Au2GaAlO4 in P-3m1
functional: GGA-PBE
theoretical density: 9.598 g/cm^3
average nearest-neighbor distance ⟨d_NN⟩: 2.018 Å
lattice parameter a: 2.990 Å
unit-cell parameter c: 12.39 Å
mean Au-site bond distance (CN = 2): 2.119 Å

cubic Mn₃Sb in Pm3̄m
functional: SevenNet-l3i5 (machine-learned potential)
volume per atom: 13.9 A^3/atom

orthorhombic BaSrTi₂O₆ in Amm2
functional: GGA-PBEsol
computed smallest direct gap: 2.006 eV
expt.: BaSrTi2O6 (alloy, Pm-3m): smallest direct gap 3.96 eV (film, optical transmittance)

orthorhombic P₂Te₃ in Pnma
functional: PBE+D3(BJ)
theoretical density: 5.741 g/cm^3
average nearest-neighbor distance ⟨d_NN⟩: 2.565 Å
lattice parameter a: 10.32 Å
b-axis lattice constant: 3.845 Å
unit-cell parameter c: 12.97 Å
first-shell ⟨d⟩ at the Te site: 2.688 Å

monoclinic ordered Ta₁.₆Nb₀.₄C in C2/m
functional: PET-OMat-S (machine-learned potential)
min. optical phonon freq. at Γ (imag. as negative): 77.39 cm^-1

orthorhombic WGeSi in Cmcm, uniaxial [100] strain of +1.6%
functional: SCAN
volume per atom: 14.2 A^3/atom

cubic PtCoAl₂ in Fm3̄m
functional: DFT-LDA
total magnetic moment per atom: 0.17 μB/atom

CuBiTe2 in R3m, at 3 GPa
functional: GGA-PBE
relative volume variation: -8.310 %